O2Sc3Sn (P63/mmc, no. 194), in the Sc3SnN2 lattice by PBEsol → K0 120 GPa
CGe5HfSi4Sn (R3, no. 146) by MACE-MPA-0 (machine-learned potential) (remark: doubtful: it relaxed to a cell whose proportions differ from the given one's by over 8%; without LO-TO splitting) → ω_max(Γ) 689 cm⁻¹
NbSeSH (R3m), -4.5% uniaxial strain along [11-20], other dimensions held by r²SCAN (remark: doubtful) → CBM effective mass 0.61 m0
BaS4SrZr (P21/m, no. 11) by MS1 → CBM effective mass 0.71 m0
CrMn2 (Fd-3m, no. 227), in the WMn2 lattice by MS2 (remark: doubtful) → magnetic moment 0.22 Bohr magnetons per atom
TiV4 (Fmmm) by r²SCAN → electronic DOS in a window of about ±0.2 eV centered on the Fermi energy 1.636 states/eV per atom
Ge4W3 (I4/mmm, no. 139) by HSE06 → theoretical E_gap 0.00 eV
Ba3O5Sn (P-43m, no. 215) by PBEsol → CBM effective mass 0.42 m0
F (I4/m), at 4 GPa by vdW-DF-cx → V/N 12.2 Å³ per atom
AlIr2Zn (P42/mmc, no. 131) by MACE-MPA-0 (machine-learned potential) → aggregate shear-wave velocity VS 2.768 km s⁻¹, Debye characteristic temperature from elastic data 384.1 K
Ir3O8Ta (R-3, no. 148) by r²SCAN → calculated density 12.29 g/cm3, ⟨dNN⟩ 2.008 Å, cell length a 6.956 Å, cell parameter along the c axis 8.566 Å, Ir-site bond length averaged over the 6 nearest neighbours 2.017 Å
C7H3F2As (P21/m, no. 11), external pressure of 2 GPa by HSE12s (remark: doubtful) → reciprocal of the direction-averaged inverse hole effective mass 2.102 m0
nitronium nitrate (N2O5) (P63/mmc), at 0.5 GPa by HSE06+D3 → V/N 11.7 Å³ per atom; vs observed: N2O5 (P63/mmc) at ambient pressure: volume = 11.89 Å³/atom (diffraction)
BCCoSc (Pmm2, no. 25) by PBEsol → theoretical E_gap 0.00 eV
AgAlFBr3 (P1) by SCAN+rVV10 → CBM effective mass 0.41 m0
FrAg3S2 (P-3m1) by vdW-DF2 (remark: doubtful: it relaxed to a cell whose proportions differ from the given one's by over 8%) → Debye characteristic temperature from elastic data 106.4 K
AlCoMnTa (F-43m, no. 216), +0.8% (110) biaxial strain by PET-OMat-S+D3(BJ) (machine-learned potential) → V/N 12.8 Å³ per atom
Fe3Si (Fm-3m), +2.4% uniaxial strain along [001] by PBEsol+DMFT → largest long-lived d-shell local moment in the paramagnetic state 2.294 μ_B, largest unscreened (instantaneous) d-shell local moment 2.574 μ_B
AlCu2InO4 (P2/m, no. 10), external pressure of 3 GPa by PBEsol → CBM effective mass 0.57 m0
nitrogen (P63/mmc, no. 194), external pressure of 1.5 GPa by r²SCAN+rVV10 → CBM effective mass 1.44 m0
Ge8Pd3Pt3 (Pm, no. 6), Pm ordering, 75% unlike pairs by PET-OMat-S (machine-learned potential) → polycrystalline shear modulus in the Voigt-Reuss-Hill approximation 27.88 GPa, Young's modulus (Voigt–Reuss–Hill average) 77.27 GPa, energy measured from that of the P2/m ordering with an unlike-pair fraction of 100% -5.201 meV per atom, Voigt-Reuss-Hill Poisson ratio ν_VRH 0.386, longitudinal sound velocity vl (polycrystalline) 3.929 km s⁻¹, aggregate shear-wave velocity VS 1.696 km s⁻¹
Rn (Fm-3m) by rVV10 → K0 7 GPa
C10H14FeN4O12 (P-1, no. 2), external pressure of 4 GPa by LDA → maximum local spin moment 3.593 μ_B
Cl3CsIIn2Tl (P1, no. 1), P1 ordering, 45% unlike pairs by PET-MAD-S 1.6 (machine-learned potential) → polycrystalline shear modulus in the Voigt-Reuss-Hill approximation 4.54 GPa, Young's modulus (Voigt–Reuss–Hill average) 11.80 GPa, frequency of the highest optical mode at Γ in the computed cell 180.4 cm⁻¹, relative energy vs. Pm ordering -25.77 meV per atom, Voigt-Reuss-Hill Poisson ratio ν_VRH 0.301, longitudinal sound velocity vl (polycrystalline) 1.873 km s⁻¹